First-principles data

* alpha-BaZrP2O8: HSE06 density 3.815 g/cm³, mean distance to the nearest neighbour 1.679 Å, lattice constant a 8.658 Å, lattice constant b 5.320 Å, lattice constant c 7.919 Å, β of the conventional cell 92.74 ° [measured: a = 8.563, b = 5.308, c = 7.896 Å (298 K, powder X-ray diffraction, on the paper's own axes)]
* Sn2Cd3S2Te3 [R-3m, No. 166]: PBEsol (remark: without LO-TO splitting) highest zone-center phonon frequency 197 cm⁻¹
* ZnCdGa4O8 [C2/m, No. 12], applied [001]–[010] shear of +3.6%: r2SCAN+D3(BJ)-ATM calculated band gap 1.60 eV
* BiSI [P2_1/m, No. 11]: MACE-MPA-0+D3(BJ) (machine-learned potential) (remark: doubtful: it relaxed to a cell whose proportions differ from the given one's by over 8%; without LO-TO splitting) highest zone-center phonon frequency 261 cm⁻¹ [measured: BiSI (Pnma): highest zone-centre phonon 284 cm⁻¹ (film, Raman)]
* InAlSe3 [C2/m, No. 12], under 6 GPa: SevenNet-l3i5+D3(BJ) (machine-learned potential) (remark: doubtful: it relaxed to a cell whose proportions differ from the given one's by over 8%; without LO-TO splitting) highest zone-center phonon frequency 421 cm⁻¹
* Cu2InAlO4 [P2/m, No. 10]: PBEsol (remark: doubtful) mean electronic relative permittivity 5.574, mean lattice thermal conductivity at 300 K 14.21 W/(m K), mean lattice thermal conductivity at 300 K with a single isotope of each element 14.40 W/(m K), long-wavelength refractive index (mean over directions) 2.361
* rutile PbO2, uniaxial strain ∥ [100]: +1.5%, transverse dimensions constant: PBEsol (remark: without LO-TO splitting) highest zone-center phonon frequency 598 cm⁻¹ [measured: unstrained PbO2 (P42/mnm): highest zone-centre phonon 653 cm⁻¹ (Raman)]
* Zn3SeTe2 [Cc, No. 9]: PBEsol bulk modulus 55 GPa
* Li4Cl3Br [Pm-3m, No. 221], (001)-plane biaxial strain: +2.4%, cell clamped out of plane: HSE06 lowest optical phonon at the zone centre (negative if imaginary) -26.81 cm⁻¹
* CoPd2Ni [P4/mmm, No. 123]: HSE06 (remark: doubtful: it relaxed to a cell whose proportions differ from the given one's by over 8%) calculated band gap 0.00 eV
* Sc2HfInC [P4/mmm, No. 123]: HSE06 bulk modulus 121 GPa
* Ba2AlSbO6 [Fm-3m, No. 225]: r2SCAN mean electron effective mass 0.28 electron masses